| formula | space group | system | method | remark | result | lab value |
|---|---|---|---|---|---|---|
| Ba2CuSi2O7 | P-421m | at 4 GPa | HSE06 | - | volume 14.7 Å3/atom | Ba2CuSi2O7 (P-421m) at ambient pressure: volume 15.19 Å³/atom (diffraction) |
| TiIn7 | Fm-3m | - | r2SCAN+D3(BJ)-ATM | - | electronic density of states near the Fermi level (within about 0.2 eV) 0.652 states/eV per atom | - |
| CrPd3 | I4/mmm | at 10 GPa | TM | - | volume 13.6 Å3/atom | - |
| Ba2PbTe3 | P-3m1 | -1% biaxial strain in the (0001) plane | HSE06 | - | out-of-plane strain ε⊥ for the (0001) orientation 1.009 % | - |
| In4Ga2AlP7 | R3m | +0.5% uniaxial strain along [1-100] | WC | - | calculated bandgap 0.72 eV | - |
| Lu3InC | Pm-3m | ε_biax = +0.8% in the (110) plane | PET-OMat-S (machine-learned potential) | - | volume 22.1 Å3/atom | - |
| FeGe2F6 | P-1 | - | PBEsol+DMFT | - | largest screened d-shell local moment in the paramagnetic phase 3.917 μ_B; largest instantaneous d-shell magnetic moment 3.928 μ_B | - |
| Ti5Mg2 | C2/m | - | MS0 | - | electronic density of states near the Fermi level (within about 0.2 eV) 1.247 states/eV per atom | - |
| C3Ge3Si2 | R3m | - | EV93 | - | electronic density of states near the Fermi level (within about 0.2 eV) 0.163 states/eV per atom | - |
| ordered Cd0.75Hg0.25Te | R3m | - | HSE06 | - | calculated direct band gap 0.932 eV | Cd0.75Hg0.25Te (alloy, F-43m): optical gap 1.15 eV (film, electrodeposited as x = 0.72, annealed at 300 C with Hg loss, optical absorption) |
| Y3PdZn2 | P4/mmm | under uniaxial strain of +2.4% in the [001] direction | PBEsol | - | electronic density of states near the Fermi level (within about 0.2 eV) 0.720 states/eV per atom; strain energy 2.512 meV per atom; uniaxial stress (tension positive) 1.755 GPa | - |
| Mg3Ni2PdGa3 | P-6 | under uniaxial strain of +2% in the [11-20] direction | LDA | - | calculated bandgap 0.00 eV | - |
| Pd9NiAg2 | P4/mmm | on the lattice of Pd9NiIn2 | PBEsol | - | electronic density of states near the Fermi level (within about 0.4 eV) 1.297 states/eV per atom; spin polarization ratio near the Fermi energy -21.44 %; highest spin magnetic moment among all atomic sites 0.841 μ_B | - |
| rhombohedral USrO4 | - | - | r2SCAN | without LO-TO splitting | top zone-centre optical mode 688 cm^-1 | - |
| Hf6Bi2As | P-62m | - | PBEsol | - | volume 21.2 Å3/atom | - |
| RbCdInI4Br2 | C2 | - | HSE06 | - | calculated direct band gap 3.055 eV | - |
| Ba2GaO3Br | P4/nmm | - | PBEsol | - | directionally averaged hole effective mass (harmonic mean) 1.825 m_0 | - |
| L12 VCo3 | - | ε_biax = +2% in the (111) plane | HSE06 | - | calculated bandgap 0.00 eV | - |
| Pd9Ni2Au | P4/mmm | - | r2SCAN-L | - | volume 14.9 Å3/atom | - |
| VHf2TaSi4 | Pmmm | - | PET-OMAD-S (machine-learned potential) | - | volume 15.6 Å3/atom | - |
| TiNi7 | P-6m2 | - | PBEsol+SOC | - | electronic density of states near the Fermi level (within about 0.2 eV) 1.539 states/eV per atom; highest spin magnetic moment among all atomic sites 0.291 μ_B; maximum magnitude of the site-projected orbital moment 0.030 μ_B | - |
| BaCrSe3 | Pm-3m | - | PBEsol | not the ground state | volume 23.8 Å3/atom | - |
| TaNi4Al5 | P4/mmm | +0.5% biaxial strain in the (001) plane | MACE-MPA-0 (machine-learned potential) | - | volume 12.9 Å3/atom | - |
| ZrAuIn | P-43m | - | r2SCAN | - | volume 23.6 Å3/atom | - |
| HfPd2Te3Se3 | P3m1 | - | BEEF-vdW | doubtful: it includes the strain energy of another functional's geometry | formation enthalpy -0.49 eV/atom | - |
| Fe2CoNi | P4/mmm | ε_biax = -1.5% in the (110) plane | PBEsol | - | lattice constant a 2.870 Å; length of lattice vector c 5.227 Å; density ρ 8.850 g/cm^3; average nearest-neighbor distance 2.391 Å; minimum distance from Fe to its nearest neighbors 2.390 Å; longest Fe–X distance (X = first-shell neighbor) 2.870 Å | - |
| SiO2 | P21/c | -2.25% equibiaxial strain in (100), other strain components zero | PBEsol | - | calculated direct band gap 5.691 eV | unstrained SiO2 (P42/mnm): optical gap 8.75 eV (single crystal, 290 K, optical absorption threshold) |
| ZrIrSi | Pnma | - | MACE-MPA-0 (machine-learned potential) | - | compression modulus 191 GPa | - |
| LaFe2Sn | P63/mmc | - | r2SCAN | doubtful | lowest Γ-point phonon frequency excluding acoustic modes (imaginary reported as negative) -65.01 cm^-1 | - |
| InAl2 | P-3m1 | -1% biaxial strain in the (0001) plane | PBEsol | - | volume 19.2 Å3/atom | - |
| Ta3Ni | Pm-3n | keeping the Ta3Pd lattice | PBEsol | - | electronic density of states near the Fermi level (within about 0.2 eV) 1.031 states/eV per atom; VRH shear modulus G 87.94 GPa; VRH-averaged elastic modulus E 225.2 GPa; c11 354.7 GPa; c12 79.04 GPa; c44 64.58 GPa | - |
| Lu6As3Sb2Bi | C2/m | - | BEEF-vdW | - | electronic density of states near the Fermi level (within about 0.4 eV) 0.157 states/eV per atom | - |